Ag2MgSnSeS3 in Cm
functional: HSE06
calculated smallest valence-to-conduction band separation at the same k-point: 1.44 eV

orthorhombic Hg₂CdTe₂Se in Cmc2₁
functional: HSE06
calculated smallest valence-to-conduction band separation at the same k-point: 0.42 eV
calculated band gap including spin-orbit coupling: 0.19 eV

trigonal MgHfBr₆ in P3̄1c
functional: HSE06
calculated smallest valence-to-conduction band separation at the same k-point: 4.34 eV

monoclinic Hg₂ZnTe₃ in Cc
functional: HSE06
calculated smallest valence-to-conduction band separation at the same k-point: 0.65 eV
calculated band gap including spin-orbit coupling: 0.36 eV

Ruddlesden-Popper Ca₃Ti₂O₇
functional: HSEsol
calculated smallest valence-to-conduction band separation at the same k-point: 4.11 eV
mass density: 3.93 g/cm^3
formation energy with respect to competing phases: 7 meV/atom
lab value: band gap 3.94 eV (single crystal, 300 K, optical absorption), density 3.75 g/cm³ (annealed at 1200 C)

Cs2SiS3 in C2/m
functional: HSE06
calculated smallest valence-to-conduction band separation at the same k-point: 4.08 eV
calculated band gap including spin-orbit coupling: 4.04 eV

orthorhombic Mg₁₁Mn₂O₁₃ in Immm
functional: HSE06
calculated smallest valence-to-conduction band separation at the same k-point: 4.30 eV
mass density: 3.92 g/cm^3
formation energy with respect to competing phases: 16 meV/atom

NaSmO2 in I41/amd
functional: HSE06
remark: 4f levels left out
calculated smallest valence-to-conduction band separation at the same k-point: 5.28 eV